| Compound | Symmetry | System | Method | Remark | Result | experiment |
|---|---|---|---|---|---|---|
| hcp Au | P6_3/mmc, hexagonal | started as hcp | EAM (force field) | - | cell volume per atom 17.0 Å3/atom | volume = 17.77 Å³/atom (diffraction) |
| NiB | Cmcm | - | r2SCAN | - | cell volume per atom 7.9 Å3/atom | volume = 8.02 Å³/atom (diffraction) |
| Mo4IrPt2Ag | Pmm2, orthorhombic | +0.75% biaxial strain in the (001) plane | r2SCAN | - | average DOS within approximately ±0.2 eV of the Fermi level 0.643 states/eV per atom; E(ε) − E(0) 2.825 meV/atom; half-trace of the in-plane stress tensor (compression negative) 3.998 GPa | - |
| SnO | - | sheet, +4.8% uniaxial strain along a shortest lattice vector, other dimensions held | PBE | - | IP 5.23 eV | - |
| BiAl3O6 | R3, rhombohedral | - | r²SCANh | - | theoretical E_g (direct) 3.918 eV | - |
| Na3ScCl6 | P2_1/c, monoclinic | -2.4% biaxial strain in the (001) plane | PBE | - | a-axis lattice constant 6.622 Å; b 7.033 Å; cell parameter along the c axis 12.34 Å; ρ_calc 2.258 g/cm3; average nearest-neighbor distance 2.581 Å; shortest bond length from Cl to its first coordination sphere 2.477 Å | - |
| InYN2 | R3m | - | TPSS | - | conduction-band effective mass 0.12 m0 | - |
| Ti3GeO8 | Cmmm, orthorhombic | -2.4% biaxial strain in the (010) plane | PBE | - | distance from Ge to its farthest first-shell neighbor 1.907 Å; out-of-plane strain normal to (010) 0.838 % | - |
| Pt6TiSi2 | P-6, hexagonal | -3% biaxial strain in the (0001) plane | rSCAN | - | average DOS within approximately ±0.2 eV of the Fermi level 0.216 states/eV per atom; E(ε) − E(0) 17.65 meV/atom; half-trace of the in-plane stress tensor (compression negative) -6.236 GPa | - |
| ordered Ge2.5Sn0.5N4 | Pm, monoclinic | - | r2SCAN | doubtful | hole eff. mass (directional harmonic avg.) 5.721 m0 | - |
| Sn6SSe2Te3 | C2/m, monoclinic | +2% biaxial strain in the (001) plane | PBEsol | - | cell volume per atom 28.6 Å3/atom | - |
| ordered Mg0.5Zn0.5Se | P3m1, trigonal | - | PET-OMat-S (machine-learned potential) | - | G_VRH 19.58 GPa; Young's modulus E in the Hill approximation 51.82 GPa; C11 76.26 GPa; C12 37.64 GPa; C13 30.70 GPa; C33 88.91 GPa | - |